Benchmark for LaNi2P2 (I4/mmm)

Band gap: expt.: 0 eV (a metal, no gap) | calculated: RPBE 0.00 eV; DFT (PBE) 0.00 eV; r2SCAN meta-GGA 0.00 eV; MS2 0.00 eV; revPBE 0.00 eV; HSEsol+SOC 0.00 eV; HSE06 hybrid DFT 0.00 eV; r²SCAN+SOC 0.00 eV; DFT-LDA 0.00 eV; DFT (PBEsol) 0.00 eV; BEEF-vdW 0.00 eV; MS0 0.00 eV; SCAN 0.00 eV; PBEsol+DMFT 0.00 eV
Debye temperature: expt.: 426 K (ThCr2Si2-type body-centred tetragonal, ceramic, calorimetric, low-temperature heat capacity) | calculated: r2SCAN meta-GGA 362 K; PET-OMAD-S (machine-learned potential) 414.9 K; DFT (PBEsol) 466.1 K
Lattice constant a: expt.: 4.01 Å (295 K, X-ray diffraction); 4.014 Å (room-temperature powder XRD); 4.007 Å (295 K, X-ray diffraction) | calculated: DFT (PBE) 4.01 Å; DFT (PBEsol) 3.961 Å; r2SCAN meta-GGA 3.991 Å